First-principles data

At the r2SCAN level, TeO2 in Fdd2, No. 43 shows a calculated min. direct gap of 4.404 eV. As measured, TeO2 (alpha-TeO2 (paratellurite), P41212) has a smallest direct gap of 3.79 eV (powder, diffuse reflectance spectroscopy).
According to HSE12, RhPt5 (100) in Cmmm, No. 65 (3.9 Å thick) has a workfunction of 5.80 eV.
At the PBEsol level, Ni substituting for Zn in CePd2Zn3 in P6/mmm (1 in 18) shows an a of 5.214 angstrom, a lattice parameter c of 4.309 angstrom, a doped-site bond distance d_avg, averaged over the 8 nearest neighbours of 2.586 angstrom and a relative change in volume per atom of -0.663 %.
At the PBEsol level, tantalum substituting for yttrium (TaY) in delafossite YCuO2 in R-3m, No. 166 (sublattice concentration 1/7) (remark: doubtful) shows a substitution energy E_sub of 4.83 eV.
According to PBEsol, the (001) surface of Cs2VF4 in I4/mmm (21.9 Å film) (remark: not the ground state; doubtful: the result may have an error that comes from the set-up or the analysis) has an EA of 1.27 eV.
At the PBEsol level, a neutral Al-on-Ge antisite in Co6AlGe in P4/mmm (32-atom cell) shows an average DOS within approximately ±0.4 eV of the Fermi level of 1.199 states/eV per atom, a spin polarization around the Fermi energy of -63.54 %, a net μ_spin per cell of 31.24 Bohr magnetons and a largest single-site spin moment (m_max) of 1.652 Bohr magnetons.
According to PBEsol, Sr2CdTeO6 (010) in C2/m, No. 12 (5.7 Å thick) has a VBM depth below vacuum of 5.87 eV.
According to r2SCAN+SOC, a neutral vacant titanium site (VTi) (13-fold site) in Ti3TaC in C2/m, No. 12 (30 atoms per supercell, pure elements as reference) (remark: doubtful: it includes the strain energy of another functional's geometry) has an E_f of 3.20 eV.